DFT results

crystal, symmetry, system, functional, calculated smallest direct gap [eV], measured
Mo2SSe2Te, No. 156, "+1.5% (0001) biaxial strain, out-of-plane dimension fixed", HSE06@PBE, 1.854, -
ZnMg3O4, No. 123, -, r2SCAN+rVV10, 4.433, -
SnGe3Se4, No. 6, "ε_[010] = +0.75%, uniaxial", GW (G0W0 from PBE), 1.063, -
ScB2N3, No. 167, at the lattice parameters of AlB2N3, DFT-LDA, 1.426, -
Pt2SSe3, -, sheet, HSE03, 2.123, -
Ba3Zr2O7, I4/mmm, on the lattice of Sr3Zr2O7, r2SCAN+rVV10, 3.723, -
SnSb2S2Te2, -, "sheet, under an in-plane biaxial strain of +1%", DFT (PBE), 0.475, -
ZnCa2N2, No. 139, under biaxial strain of +1.6% in the (001) plane, DFT (PBE), 1.037, "unstrained ZnCa2N2 (crystalline ZnCa2N2, I4/mmm): smallest direct gap 1.9 eV (powder)"